DFT results

PBEsol gives ordered TiSi<sub>0.5</sub>Ge<sub>0.5</sub> [C2/m, #12] an atomic volume of 14.9 Å^3/atom. PBE gives TiSiC<sub>2</sub> [P6<sub>3</sub>mc, #186] an atomic volume of 11.8 Å^3/atom. PBEsol+D3(BJ) predicts that S (sulfur) [P3<sub>2</sub>21, #154] has an atomic volume of 20.7 Å^3/atom. Measurements on S (Fddd) find a volume of 25.78 Å³/atom (diffraction). SevenNet-0 (machine-learned potential) gives MnFe2Co2Ni7 [Amm2] (-1.2% biaxial strain in the (001) plane) an atomic volume of 10.9 Å^3/atom. PBEsol gives Zr<sub>3</sub>Ti<sub>2</sub>Si<sub>3</sub> [P6<sub>3</sub>/mcm, #193] an atomic volume of 17.1 Å^3/atom. PBEsol predicts that wurtzite beryllium oxide (-3% uniaxial strain along [0001]) has an atomic volume of 6.8 Å^3/atom. Measurements on unstrained BeO (P63mc) find a volume of 6.90 Å³/atom (diffraction). AM05 predicts that Cr<sub>3</sub>C<sub>2</sub>N [P-62m, #189] (remark: doubtful) has an atomic volume of 7.9 Å^3/atom. PET-OMat-S (machine-learned potential) gives Au<sub>4</sub>AgPdSn<sub>6</sub> [P3m1, #156] an atomic volume of 23.4 Å^3/atom. LDA predicts that HfGe [P-3m1, #164] has an atomic volume of 19.2 Å^3/atom. PET-OMAD-S (machine-learned potential) predicts that ordered Ga<sub>0.8</sub>Al<sub>0.2</sub>As [R3m, #160] has an atomic volume of 22.8 Å^3/atom. PET-MAD-S 1.6 (machine-learned potential) predicts that Cu<sub>3</sub>CoNi<sub>2</sub>P<sub>3</sub> [Amm2, #38] (-1% biaxial strain in the (010) plane) has an atomic volume of 11.4 Å^3/atom. PBE gives CuAu-ordered Ga<sub>0.5</sub>Al<sub>0.5</sub>N (+3% uniaxial strain along [001]) an atomic volume of 11.3 Å^3/atom. r2SCAN gives HfV<sub>5</sub>CN<sub>5</sub> [P3m1, #156] (-3.6% biaxial strain in the (0001) plane) an atomic volume of 8.8 Å^3/atom. EAM (force field) gives Fe<sub>3</sub>Co<sub>2</sub>Ni [P4/mmm, #123] an atomic volume of 11.4 Å^3/atom. PBE gives O3-potassium chromium disulfide (spins alternating (10-10) planes) an atomic volume of 20.5 Å^3/atom. Measurements on KCrS2 (R-3m) find a volume of 19.99 Å³/atom (diffraction). PW91 predicts that RuCoAl<sub>2</sub> [I4/mmm, #139] has an atomic volume of 12.7 Å^3/atom. PBE+D3 gives SnSiC2 [P-4m2] (-3% biaxial strain in the (110) plane) (remark: doubtful) an atomic volume of 12.5 Å^3/atom. rev-vdW-DF2 gives HfTa2ZrSi4 [Pmm2] (+1% biaxial strain in the (001) plane) an atomic volume of 17.1 Å^3/atom. PET-OMat-S (machine-learned potential) gives CuCrO<sub>2</sub> (cuprous chromite) [C2/m, #12] (+2.4% uniaxial strain along [001]) an atomic volume of 11.5 Å^3/atom. Experimentally, unstrained CuCrO2 (R-3m) has a volume of 10.91 Å³/atom (diffraction). r2SCAN gives zinc-blende tantalum carbide an atomic volume of 13.9 Å^3/atom. In experiments on TaC (Fm-3m), the volume is 11.04 Å³/atom (diffraction). PET-MAD-S 1.6 (machine-learned potential) predicts that cubic barium stannate has an atomic volume of 14.1 Å^3/atom. Experiment gives it a volume of 13.87 Å³/atom (diffraction). PBEsol predicts that TiTa<sub>5</sub>Ru<sub>6</sub> [P2/m, #10] (at 12 GPa) has an atomic volume of 14.7 Å^3/atom. EAM (force field) gives PdNi [R-3m] an atomic volume of 13.2 Å^3/atom. PET-MAD-S 1.6 (machine-learned potential) gives TiNbCSi [R3m, #160] (at 6 GPa) an atomic volume of 13.0 Å^3/atom.